First-principles data

Q: What does SCAN give for blue bronze K3Mo10O30?
A: The a-axis lattice constant is 18.374 Å, the unit-cell parameter b is 7.521 Å, the lattice parameter c is 9.951 Å and the lattice parameter β is 118.41 °.

When HoPt3 (Pm-3m) is measured, a = 4.058 Å (ordered Cu3Au type).
Task: estimate the r2SCAN+rVV10 result for HoPt3 [Pm-3m, cubic].
Answer: a-axis lattice constant 4.058 Å

In experiments on Rb2SnBr6 (Fm-3m), a = 10.6 Å (J1_1 (K2PtCl6 type), diffraction).
Q: What does revPBE give for cubic Rb2SnBr6?
A: The a-axis lattice constant is 11.464 Å.

Experiment gives GaV4Se8 (F-43m) a = 10.141 Å (cubic lacunar spinel, powder, 300 K, x-ray diffraction).
Task: estimate the DFT (PBEsol) result for lacunar spinel GaV4Se8 [F-43m, cubic].
Answer: a-axis lattice constant 10.053 Å